ThPd (space group Pnma); DFT-PBE; volume 24.6 Å³/atom; vs observed: volume = 24.25 Å³/atom (diffraction)
Br2 Fe1 Rb1 S1 (space group Pbcm); r2SCAN+rVV10; volume 30.2 Å³/atom
Cr1 Mn1 Na1 O4 (space group Imma); DFT-PBE; density 4.16 g/cm³; energy above competing phases 22 meV/atom; cohesive energy 4.92 eV/atom
O3 Y2 (space group Pbcn); DFT (r2SCAN); net moment 0.00 μB/atom